Calculated properties

Hf3Sn5B4N4 (Cm) by AM05 → DOS within ~0.4 eV of EF 0.312 states/eV per atom
YPd2Si2 (100) surface (I4/mmm, no. 139), 8.2 Å film by PBEsol → theoretical band gap 0.0 eV [experiment: bulk YPd2Si2 (I4/mmm): band gap 0 eV (a metal, no gap)]
TlAlMo2O8 (P-3m1, no. 164) by LDA (remark: doubtful: it includes the strain energy of another functional's geometry) → E_f -2.4 eV per atom
Mn2GaGe (110) surface (I4mm, no. 107), 3.8 Å film by HSE03 → DOS within ~0.2 eV of EF 0.414 states/eV per atom, degree of spin polarisation around EF -5.73 %, largest single-site spin moment (m_max) 4.264 μB
HfZr4Ag (P4/mmm, no. 123), neutral hafnium vacancy, 24-atom cell, from the pure elements by MACE-MPA-0 (machine-learned potential) → defect formation enthalpy ΔHf 2.1 eV
SnPtS2Te2 (Imm2), Bi substituting for Te (next to 2 Pt and 1 Sn), 1 in 8 by HSE03 → DOS within ~0.4 eV of EF 0.182 states/eV per atom
MgV2O2F8, neutral fluorine vacancy (site 2 of 3) in a sheet, 26-atom cell by SOGGA → E_vac − E_CBM 6.2 eV
InGa6AlP8 (P1), neutral P vacancy (site 6 of 8), 32-atom cell, from the pure elements by r2SCAN → defect formation enthalpy ΔHf 2.2 eV
CuNiZn2Si (P2/m) by MACE-MPA-0 (machine-learned potential) → E_f -0.2 eV per atom
Fe4Pd4Ni (I4/mmm, no. 139) by EAM (force field) (remark: without LO-TO splitting) → maximum zone-center phonon frequency (no LO-TO splitting) 237 cm^-1
In2GaBSb4 (Pm) by HSE06 → theoretical band gap 0.0 eV
Pd2SnTe3Se3 (Cm, no. 8), neutral selenium vacancy (next to 2 Pd and 1 Sn), 27-atom cell, from the pure elements by r2SCAN (remark: doubtful: it includes the strain energy of another functional's geometry) → defect formation enthalpy ΔHf 0.9 eV